| Crystal | Symmetry | Case | Method | Remark | Result | expt. |
|---|---|---|---|---|---|---|
| CoFeNi2 | C2/m, #12 | - | SevenNet-l3i5 (machine-learned potential) | - | isotropic shear modulus μ (Hill approximation) 80.61 GPa; Young's modulus E in the Hill approximation 210.7 GPa; VRH Poisson's ratio 0.307; polycrystalline longitudinal sound velocity 5.707 km s⁻¹; vt (polycrystal) 3.011 km s⁻¹; elastic Debye temperature θD 452.9 K | - |
| AlBN2 | Pmm2, #25 | - | DFT (LDA) | doubtful: it includes the strain energy of another functional's geometry | heat of formation -1.1 eV per atom | - |
| Al5Co2Cu3 | P4/mmm, #123 | - | SevenNet-l3i5 (machine-learned potential) | - | isotropic shear modulus μ (Hill approximation) 36.40 GPa; Young's modulus E in the Hill approximation 100.4 GPa; elastic constant C11 186.5 GPa; elastic constant C12 122.9 GPa; elastic constant C13 127.0 GPa; elastic constant C33 140.7 GPa | - |
| 4H-SiC | P63mc | +2.25% biaxial strain in the (0001) plane | TPSS | - | calculated direct gap Eg,dir 3.438 eV | unstrained SiC (3C, F-43m): smallest direct gap 6.0 eV (298 K) |
| BMn6P | C2, #5 | - | DFT (PBE) | - | max. atomic spin moment ms 1.840 Bohr magnetons | - |
| CuSi4 | Ccce | - | DFT (LDA) | - | electronic DOS in a window of about ±0.4 eV centered on the Fermi energy 0.321 states/eV per atom | - |
| AgCo | Cmmm, #65 | - | DFT (PBE) | without LO-TO splitting | ω_max(Γ) 210 cm^-1 | - |
| O4SiTi | Cmmm, #65 | - | RPBE+U | - | hole effective mass (harmonic mean over directions) 1.833 m0; isotropic shear modulus μ (Hill approximation) 138.7 GPa; Young's modulus E in the Hill approximation 343.9 GPa; VRH Poisson's ratio 0.240; polycrystalline longitudinal sound velocity 10.02 km s⁻¹ | - |
| L12 TiZn3 | Pm-3m | - | PBE+D2 | - | electronic DOS in a window of about ±0.2 eV centered on the Fermi energy 0.771 states/eV per atom; average Fermi velocity 3.647 10⁵ m/s | - |
| OSn | - | atomically thin sheet, both in-plane lattice constants changed by -1.6% | HSE06@PBE | - | IP 6.0 eV | - |
| Bi2I2MnP2 | R-3m, #166 | under biaxial strain of -1.5% in the (0001) plane, other dimensions fixed | DFT (LDA) | - | max. atomic spin moment ms 3.868 Bohr magnetons; ΔE vs. the undeformed cell 4.127 meV per atom; average in-plane stress (tensile positive) -1.696 GPa | - |
| Te2W | - | atomically thin sheet | DFT (r2SCAN) | - | calculated direct gap Eg,dir 1.121 eV | - |
| O8VWZr2 | Cmmm, #65 | - | DFT (PBEsol) | - | lowest zone-centre optic mode frequency (negative when imaginary) 64.06 cm^-1 | - |
| GaInN2 | Pmn21, #31 | biaxial ε∥ = -1%, (001) plane | PET-OMat-S (machine-learned potential) | - | cell volume per atom 14 Å³ per atom | - |
| Pb3SSe2 | P-3m1 | - | DFT (PBE) | doubtful | hole effective mass (harmonic mean over directions) 0.125 m0 | - |
| GaIn3Se4 | I-42m, #121 | - | DFT (LDA) | - | heat of formation -0.4 eV per atom | - |
| CdTe | - | under 3 GPa pressure | DFT (r2SCAN) | - | cell volume per atom 33 Å³ per atom | CdTe (F-43m) at ambient pressure: volume 34.01 Å³/atom (diffraction) |
| W4SeS7 | R3m | - | PBE+D3(BJ) | - | lowest zone-centre optic mode frequency (negative when imaginary) 126.0 cm^-1; mean electronic dielectric constant ε∞ 11.98 | - |
| Ta2N | P-3m1 | - | DFT (LDA) | - | cell volume per atom 13 Å³ per atom | - |
| ClY | P-3m1, #164 | - | rVV10 | doubtful: the cell is unstable against strain in DFT | elastic constant C44 6.36 GPa; VRH Poisson's ratio 0.373 | - |
| InLiTe2 | P3m1, #156 | - | MACE-MPA-0 (machine-learned potential) | - | lowest zone-centre optic mode frequency (negative when imaginary) 39.10 cm^-1 | - |
| CoCuO4Ti | Imma, #74 | biaxial ε∥ = -1.5%, (001) plane | DFT (PBEsol) | - | lattice constant a 5.713 Å; b lattice parameter 5.827 Å; c-axis lattice parameter 8.197 Å; calculated density 5.705 g/cm³; mean NN distance 1.935 Å; shortest Ti–neighbor distance in the first coordination shell 1.967 Å | - |
| Ge2N2O | Cmc21, #36 | biaxial ε∥ = +1%, (001) plane | PBE0@PBE | - | calculated direct gap Eg,dir 4.980 eV | - |
| AlAs3In2 | Cc, #9 | - | DFT (PBE) | - | relative energy vs. Imm2 ordering -2.121 meV per atom | - |
| Al3C3In | P-6m2, #187 | +1.5% uniaxial deformation along [1-100] | DFT (PBEsol) | - | mean strain normal to the load axis -0.504 % | - |
| GaTe | - | atomically thin sheet | PBE+D3 | - | IP 5.3 eV | - |
| Al2GaIn2P5 | Cm, #8 | biaxial ε∥ = +0.75%, (100) plane | optB88-vdW | doubtful | CBM effective mass 0.42 m0 | - |
| CoPdGe2 | Pmn21 | +1.5% uniaxial strain along [100] | DFT (LDA) | - | cell volume per atom 14 Å³ per atom | - |
| delta-MoN | P63mc, #186 | sheared by +6.75% between the [0001] and [1-100] axes | DFT (LDA) | - | calculated E_gap 0.0 eV | unstrained MoN (P63mc): band gap 0 eV (a metal, no gap) |
| Mn7PbO12 | Im-3 | - | PBE+U | - | max. atomic spin moment ms 4.010 Bohr magnetons | Mn7PbO12 (R-3): ordered moment 3.64 μB (for Mn, the largest of three sites' main Fourier components, at 1.5 K, by neutron diffraction, on a powder) |
| Ge7Si | P-43m, #215 | biaxial ε∥ = -0.8%, (111) plane | GFN1-xTB (tight binding) | - | ΔE vs. the undeformed cell 1.393 meV per atom; average in-plane stress (tensile positive) -1.163 GPa | - |
| GaAlN2 | R3m | R3m order with 50% unlike pairs | DFT (r2SCAN) | doubtful: it includes the strain energy of another functional's geometry | relative energy vs. Pm ordering 0.761 meV per atom | - |